[DFT-r2SCAN] potassium hexafluorostannate(IV) (K2SnF6) [P42/mnm, no. 136]: heat of formation = -2.97 eV atom⁻¹
[DFT-r2SCAN] Sc3GaO [Pm-3m, no. 221]: ρ = 4.49 g cm⁻³, energy above the lowest-energy combination of other phases = -27 meV per atom, cohesive energy of the solid = 5.19 eV atom⁻¹, total density of states (TDOS) at EF = 0.58 per eV per atom
[DFT-r2SCAN] strontium disulfide (SrS2) [P4/mbm, no. 127]: magnetic moment = 0.00 Bohr magnetons per atom
[DFT-r2SCAN] K2SiH6 [P63mc]: ρ = 1.65 g cm⁻³, energy above the lowest-energy combination of other phases = 8 meV per atom, cohesive energy of the solid = 2.51 eV atom⁻¹
[DFT-r2SCAN] LuZnF5 [Cm]: magnetic moment = 0.00 Bohr magnetons per atom
[DFT-PBEsol] LiNi2P2 [I4/mmm]: resistivity ρ at 300 K = 19.1 μΩ-cm
[Pollmann-Büttner model on r2SCAN, with the ions' screening] RbTl3Br4 [Pm-3m, no. 221]: direct-exciton EB with ionic screening included = 0.0789 eV, radius of the direct exciton with lattice screening = 11.6 Å
[r2SCAN+rVV10] Ba2BeP2 [Ibam, no. 72]: heat of formation = -1.08 eV atom⁻¹
[r2SCAN+rVV10] CuAuThTe3 [Cmcm]: heat of formation = -0.61 eV atom⁻¹
[a calculation of effective masses (r2SCAN on HSE06's structure, without spin-orbit coupling)] quicklime (CaO): minimum eigenvalue of the hole effective-mass tensor = 1.42 m_0, largest principal effective mass of holes = 1.42 m_0, energy separation to the next band at the valence band maximum = 0.00 eV, minimum energy separation to the next conduction band for states near the CBM = 4.39 eV, minimum VB1–VB2 splitting over states near the VBM = 0.00 eV
[r2SCAN+rVV10] CsKSnClF3 [P21/m, no. 11]: cell volume per atom = 23.6 Å3/atom
[DFT-r2SCAN] LuIr2BeB [I4mm, no. 107]: energy above the lowest-energy combination of other phases = -9 meV per atom, total density of states (TDOS) at EF = 0.12 per eV per atom
[DFT-r2SCAN] tungsten(VI) oxide (WO3) [Ima2, no. 46]: heat of formation = -2.31 eV atom⁻¹; vs experiment: WO3 (P21/c): formation enthalpy -842.9 kJ/mol, or -2.184 eV/atom
[DFT-HSE06] defect chalcopyrite ZnGa2S4 [I-4]: magnetic moment = 0.00 Bohr magnetons per atom
[phonons alone in r2SCAN, at 300 K] Ti3VC4 [Pm-3m]: electron MFP at 300 K from r²SCAN = 5.3 nm
[DFT-r2SCAN] Sc6RuTe2 [P-62m, no. 189]: magnetic moment = 0.00 Bohr magnetons per atom
[DFT-r2SCAN] CaLaOsAl [R3m, no. 160]: cell volume per atom = 29.9 Å3/atom
[r2SCAN+rVV10] BaCu2S2 [I4/mmm, no. 139]: heat of formation = -1.14 eV atom⁻¹
[DFT-r2SCAN] Mg4HfAl3B4 [P3m1]: heat of formation = -0.25 eV atom⁻¹
[DFT-PBE] Hf2Ta5Pd [P4/mmm]: magnetic moment = 0.00 Bohr magnetons per atom
[r2SCAN+rVV10] Zr2Te4O11Br2 [P-1, no. 2]: static dielectric constant ε0 = 16.7
[DFT-r2SCAN] RaPbW2O8 [C2, no. 5]: magnetic moment = 0.00 Bohr magnetons per atom
[DFT-HSE06] ZnBeSe2 [I-42d, no. 122]: calculated direct gap Eg^dir = 3.61 eV
[DFT-PBE] Zr2TcAg [Fm-3m, no. 225]: ρ = 8.49 g cm⁻³, energy above the lowest-energy combination of other phases = 60 meV per atom, cohesive energy of the solid = 5.64 eV atom⁻¹, total density of states (TDOS) at EF = 0.84 per eV per atom
[r2SCAN+rVV10] CsKSe3 [Cmc21, no. 36]: ρ = 4.06 g cm⁻³, energy above the lowest-energy combination of other phases = 3 meV per atom, cohesive energy of the solid = 2.94 eV atom⁻¹
[derived from perturbation theory for the dielectric response (r2SCAN)] PbSe6Br2 [C2/m]: refractive index for light polarised along the slowest principal axis = 2.55, mean Born effective charge Z* of lead = 3.71 e
[DFT-r2SCAN] D024 ThPd3: heat of formation = -0.95 eV atom⁻¹; vs experiment: formation enthalpy -344.4 kJ/mol (high-temperature direct synthesis calorimetry)
[DFT-r2SCAN] ScSeBr [Pmmn, no. 59]: ε∞ = 5.70
[DFT-PBEsol] Ni2BeSi [Fm-3m, no. 225]: phonon contribution to the resistivity at T = 300 K along the best-conducting axis = 7.99 μΩ-cm, ratio of the largest to the smallest principal resistivity = 1.00, 300 K nanowire resistivity for a square cross section 8 nm on a side = 17.7 μΩ-cm
[DFT-r2SCAN] lutetium pyrosilicate (Lu2Si2O7) [Fd-3m, no. 227]: cell volume per atom = 9.8 Å3/atom; vs experiment: Lu2Si2O7 (C2/m): volume 12.51 Å³/atom (293 K, diffraction)
[DFT-r2SCAN] MgSb2 [P-3m1, no. 164]: ρ = 5.39 g cm⁻³, cohesive energy of the solid = 2.28 eV atom⁻¹, total density of states (TDOS) at EF = 0.452 per eV per atom
[rVV10] TaO2(OCN) [Pc, no. 7]: heat of formation = -1.75 eV atom⁻¹